Simulation summary

C<sub>12</sub>H<sub>12</sub>S<sub>4</sub> (C2/m, no. 12), at p = 4.5 GPa by HSE06+D3 => a 12.48 Å, unit cell dimension b 6.304 Å, c-axis length 6.617 Å, ρ 1.818 g/cm^3, average nearest-neighbor distance ⟨d<sub>NN</sub>⟩ 1.219 Å, mean distance between the S site and its first-shell neighbors 1.694 Å
Zr<sub>2</sub>B<sub>3</sub> (Cmcm, no. 63), uniaxially strained by -1% along [001] by r²SCAN => a 3.547 Å, unit cell dimension b 20.45 Å, c-axis length 3.166 Å, ρ 6.214 g/cm^3, average nearest-neighbor distance ⟨d<sub>NN</sub>⟩ 2.117 Å, minimum first-shell distance around B 1.829 Å
C6H10O3 (P32), at 4 GPa by r2SCAN+D3(BJ) => a 8.982 Å, c-axis length 5.698 Å, ρ 1.629 g/cm^3, average nearest-neighbor distance ⟨d<sub>NN</sub>⟩ 1.125 Å, minimum first-shell distance around O 0.982 Å, longest O–neighbour distance in the first coordination sphere 1.458 Å; vs expt.: C6H10O3 (P32) at ambient pressure: a = 9.834, c = 5.995 Å (180 K, diffraction)
Na<sub>4</sub>BaAs<sub>2</sub> (R-3m, no. 166) by HSE06 => a 5.000 Å, c-axis length 26.20 Å, ρ 3.330 g/cm^3, average nearest-neighbor distance ⟨d<sub>NN</sub>⟩ 3.022 Å, minimum first-shell distance around Ba 3.562 Å, longest Ba–neighbour distance in the first coordination sphere 3.662 Å